DFT results

| crystal | symmetry | system | experiment | theory | result |
|---|---|---|---|---|---|
| ruthenium (Ru) | - | (0001)-oriented surface, 6.4 Å thin film | bulk Ru (P63/mmc): band gap = 0 eV (a metal, no gap) | PBE+SOC | calculated band gap 0.00 eV |
| Co3Cu2 | C2/m | (001) surface, 11.8 Å film | - | DFT-PBEsol | mean distance to the nearest neighbour 2.398 Å; distance between the film's outermost nuclei 10.95 Å; shortest distance between two atoms 2.352 Å |